Simulation summary

1. NiCu3Al2 (space group P-3m1, #164): DFT-HSE06 lowest optical phonon at the zone centre (negative if imaginary) 68.19 cm⁻¹
2. Al3As2Sb (space group Imm2, #44): N12 lowest optical phonon at the zone centre (negative if imaginary) 74.95 cm⁻¹
3. hcp gold: HSEsol theoretical band gap 0.00 eV; vs experiment: Au (Fm-3m): band gap 0 eV (a metal, no gap)
4. Sr3AlO (space group Pm-3m): vdW-DF-C09 (remark: without LO-TO splitting) highest zone-center phonon 247 cm⁻¹
5. ordered Al0.6Ga0.2In0.2N (space group Imm2, #44): DFT-PBEsol static dielectric constant 66.9
6. Ti2FeIr2PdAl2 (space group P-4m2): AM05 magnetic moment 0.07 μB per atom
7. MgAl2O4 (space group Cmcm), +0.75% uniaxial strain along [100]: DFT-r2SCAN static dielectric constant 14.7; vs experiment: unstrained MgAl2O4 (spinel, Fd-3m): static permittivity 8.18
8. WMnFeAl (space group F-43m, #216), +1% biaxial strain in the (001) plane: DFT-PBEsol volume 12.3 Å³ per atom